{"formula": "cubic ScY₃P₄", "sg": "Pm3̄m, no. 221", "xc": "r²SCAN", "calculated band gap [eV]": 0.00}
{"formula": "WNF", "sg": "P21/c", "xc": "r²SCAN", "calculated band gap [eV]": 0.00}
{"formula": "hexagonal Pd₄CoBa", "sg": "P6̄m2, no. 187", "xc": "GGA-PBEsol", "calculated band gap [eV]": 0.00}
{"formula": "orthorhombic Li₂BiO₅I", "sg": "Pnnm, no. 58", "xc": "r²SCAN+rVV10", "calculated band gap [eV]": 2.95}
{"formula": "WN2", "sg": "P63/mmc", "xc": "r²SCAN", "calculated band gap [eV]": 1.42}
{"formula": "Li5NiN2", "sg": "P-3m1", "xc": "GGA-PBEsol", "calculated band gap [eV]": 0.00}
{"formula": "orthorhombic CdSbAs", "sg": "I2₁2₁2₁, no. 24", "xc": "HSE06+D3", "calculated band gap [eV]": 0.46}
{"formula": "rhombohedral Cu₂Ca₂Te₃", "sg": "R3̄m, no. 166", "xc": "r²SCAN", "calculated band gap [eV]": 1.30}
{"formula": "Ba3SrO3", "sg": "P21/m", "xc": "r²SCAN", "calculated band gap [eV]": 0.00}
{"formula": "orthorhombic Sr₅C₂Te", "sg": "Pmm2, no. 25", "xc": "r²SCAN", "calculated band gap [eV]": 0.00}
{"formula": "monoclinic AlGaB₂O₆", "sg": "C2/c, no. 15", "xc": "DD-RSH-CAM with spin-orbit coupling", "calculated band gap [eV]": 8.87}
{"formula": "BeO", "sg": "Pbca", "experiment": "BeO (wurtzite, P63mc): band gap = 10.59 eV", "xc": "r²SCAN", "calculated band gap [eV]": 8.15}
{"formula": "tetragonal Al₃BaGe", "sg": "I4mm, no. 107", "xc": "r²SCAN", "calculated band gap [eV]": 0.00}
{"formula": "tetragonal aluminum(III) oxide (Al₂O₃)", "sg": "P4/m, no. 83", "experiment": "Al2O3 (R-3c): band gap = 8.8 eV", "xc": "DD-r²SCANH", "calculated band gap [eV]": 8.83}
{"formula": "trigonal GaInS", "sg": "P3m1, no. 156", "xc": "r²SCAN+rVV10", "calculated band gap [eV]": 0.00}
{"formula": "CoAs2O4", "sg": "P42/mbc", "xc": "r²SCAN+U", "calculated band gap [eV]": 3.00}